DFT results

cubic strontium titanate
functional: LAK
calculated energy gap: 2.35 eV
measured: band gap 3.3 eV (perovskite)

Mn<sub>4</sub>Nb<sub>2</sub>O<sub>9</sub> [P-3c1, trigonal], on the r2SCAN structure
functional: DFT-HSE06
remark: on the structure from r²SCAN
electronic contribution to the dielectric constant: 4.73

CaV2O6 [C2/m]
functional: BLYP
remark: it relaxed far from the starting structure; of the electrons alone, at long wavelengths
real part of the refractive index: 1.93
birefringence Δn: 0.329

spinel manganese thiochromite
functional: MS2
μ<sub>spin</sub>(Mn): 4.06 μ_B
μ<sub>spin</sub>(Cr): 2.58 μ_B
measured: ordered moment 4.7 μB (for Mn, at 4.2 K, by neutron diffraction), ordered moment 3 μB (powder, for Cr, 4.2 K, neutron diffraction)